When a nanosheet of orthorhombic DySBr in Pmmn (layer number N = 1) is calculated with rVV10 (remark: doubtful: the gap is so narrow that the bands may be crossed or inverted), the calculated E_gap is 0.14 eV.
When Ag2Rh2Pt5 in Imm2 is calculated with hybrid DFT (HSE06), the calculated E_gap is 0.00 eV.
We ran HSEsol on orthorhombic MgCdSSe in Pmn21 and found that its calculated E_gap is 2.28 eV.
When tetragonal Ta2MnRu in P4/mmm is calculated with optPBE-vdW, the calculated E_gap is 0.00 eV.
In experiments on bulk Rb2ZrCl4Br2 (alloy, Fm-3m), the optical gap is 3.78 eV (optical band gap). When the (010) surface of Rb2ZrCl4Br2 in C2/m (7.2 Å film) is calculated with DFT-PBEsol, the calculated E_gap is 3.31 eV.
When MoWPd2Pt2 in Pmm2 is calculated with hybrid DFT (HSE06), the calculated E_gap is 0.00 eV.
We ran hybrid DFT (HSE06) on the orthorhombic VMo3 (010) surface in Immm (4.4 Å thin film) and found that its calculated E_gap is 0.00 eV.
When a (001) thin film of MnBiSe2Br (~13 Å thick, outermost Bi replaced by Sb) is calculated with DFT (r2SCAN), the calculated E_gap is 0.50 eV.
When Zr2Ir2Cu2AlGa in P-4m2 is calculated with hybrid DFT (HSE06), the calculated E_gap is 0.00 eV.
When the tetragonal TbAgTe2 (100) surface in P-421m (6.9 Å thin film) is calculated with hybrid DFT (HSE06) (remark: not the ground state), the calculated E_gap is 1.92 eV.
When the tetragonal RhPtNi2 (110) surface in P4mm (7.5 Å thin film) is calculated with vdW-DF2, the calculated E_gap is 0.00 eV.
We ran DFT-PBEsol on monoclinic Sn2SiSeS3 in Cm and found that its calculated E_gap is 0.57 eV.